{"compound": "BeTe", "space_group": "F-43m", "method": "LDA", "volume per atom [Å3/atom]": 21.5}
{"compound": "hexagonal boron nitride", "space_group": "P-6m2, #187", "system": "-3% biaxial strain in the (0001) plane", "method": "rev-vdW-DF2", "strain energy Es [meV/atom]": 58.81, "direction-averaged in-plane stress σip (positive for tension) [GPa]": -37.65}
{"compound": "orthorhombic Co4ScHfSi4", "space_group": "Cmmm, #65", "method": "PBEsol", "DOS near EF (about ±0.4 eV) [states/eV per atom]": 0.558, "G_Hill [GPa]": 105.5, "modulus of elasticity (Hill average) [GPa]": 267.0, "highest zone-center phonon frequency of the computed cell [cm⁻¹]": 516.3, "mixing energy relative to ScCo2Si2 and HfCo2Si2 in the I4/mmm structure [meV/atom]": 0.400, "Poisson's ratio (Voigt–Reuss–Hill average)": 0.265}
{"compound": "orthorhombic cadmium chloride", "space_group": "Pnnm, #58", "system": "on the lattice of CaCl2", "method": "HSE06@PBE", "theoretical VBM–CBM gap [eV]": 3.46, "experimental value": "unstrained CdCl2 (phase not stated): band gap = 6.7 eV (35 K, approximate, onset of interband transition above exciton peak, reflectance)"}
{"compound": "orthorhombic SiTiC", "space_group": "Cmmm, #65", "method": "PET-MAD-S 1.6 (machine-learned potential)", "ΔEf [eV atom⁻¹]": -0.10}
{"compound": "cubic GaLi", "space_group": "Fd-3m, #227", "method": "PBEsol", "remark": "doubtful", "electron-phonon resistivity at 300 K [μΩ cm]": 36.4}
{"compound": "rock-salt YS", "space_group": "Fm-3m", "system": "+1.6% biaxial strain in the (001) plane", "method": "PBE", "basal-plane resistivity scaling figure of merit (ρ0λ) [10⁻¹⁶ Ω m²]": 10.65, "ρλ figure of merit for c-axis transport [10⁻¹⁶ Ω m²]": 9.972, "strain energy Es [meV/atom]": 7.731, "direction-averaged in-plane stress σip (positive for tension) [GPa]": 3.603}
{"compound": "orthorhombic SnK", "space_group": "Cmcm, #63", "method": "r²SCAN", "volume per atom [Å3/atom]": 41.0, "experimental value": "SnK (I41/acd): volume = 37.84 Å³/atom (diffraction)"}